DFT results

[DD-PBE0] NaSrZrBiO6 (F-43m): computed band gap = 3.6 eV
[PBEsol] ZrTiTa2N4 (#25), biaxially strained by -2% in the (001) plane: computed band gap = 0.0 eV
[HSE06] CaSnBi2O8 (#65): computed band gap = 0.9 eV
[vdW-DF-cx] LaY2O4 (Cmcm), +1.5% biaxial strain in the (001) plane: computed band gap = 0.0 eV
[HSE06] Cs2ZnSi (Cmcm), -3% biaxial strain in the (001) plane: computed band gap = 1.1 eV
[HSE06] C4H7BrINTe2 (Cc), at 3 GPa: computed band gap = 2.3 eV
[HSE03+SOC] Hf3TaSiGe (#40): computed band gap = 0.0 eV
[PBEsol] Cr2Te3 (chromium(III) telluride) (#148): computed band gap = 0.0 eV
[PBEsol] Zn4O3S (#121), -1.6% [110] uniaxial strain: computed band gap = 0.7 eV
[M06-SX] ZnGa6Al (#123), at 10 gigapascals: computed band gap = 0.0 eV
[TM] TiPt3S3Te4Se (Cm), +1.6% biaxial strain in the (100) plane: computed band gap = 0.0 eV
[r2SCANh] ordered Si0.5Ge0.5 (#156): computed band gap = 1.2 eV [measured: Si0.5Ge0.5 (alloy, amorphous): optical gap = 1.45 eV (film, hydrogenated a-Si,Ge:H, about 50 at.% Ge, glow discharge, Tauc plot)]
[r2SCAN-L] FeSi2 (Fm-3m), +3% shear strain between [110] and [001]: computed band gap = 0.0 eV [measured: unstrained FeSi2 (orthorhombic β, Cmce): band gap = 0.85 eV (298 K, direct)]
[HSE06] Cr2NbWN4 (#156): computed band gap = 0.0 eV
[r2SCAN] ScBr2I (C2/m), -1.2% biaxial strain in the (001) plane: computed band gap = 2.8 eV
[rev-vdW-DF2] HfTaSnTe6 (#156), +1% [11-20] uniaxial strain: computed band gap = 0.0 eV
[PBE0] ordered Cd0.25Zn0.75O (#115), biaxially strained by -2.25% in the (001) plane: computed band gap = 2.5 eV [measured: Cd0.25Zn0.75O (alloy, P63mc): band gap = 2.46 eV (film, near-band-edge luminescence)]
[mBEEF] Sc4AlInSi4 (#83), under +6.75% shear between [110] and [001]: computed band gap = 0.0 eV
[LDA (VWN)] CrRuP (Pnma), at 7.5 GPa: computed band gap = 0.2 eV
[BEEF-vdW] Fe9Al3O2 (#164): computed band gap = 0.0 eV
[MS1] Nb2PtCo3 (#166), -1% [1-100] uniaxial strain: computed band gap = 0.0 eV
[HSE06] Cd2Zn3Se3Te2 (#160): computed band gap = 0.8 eV
[HSE06] Hf3AuN (Pm-3m), +1% biaxial strain in the (110) plane: computed band gap = 0.0 eV
[r2SCAN+D3(BJ)] 3R-gallium(II) selenide, +1% [11-20] uniaxial strain: computed band gap = 1.3 eV [measured: unstrained GaSe (R3m): band gap = 2.0 eV]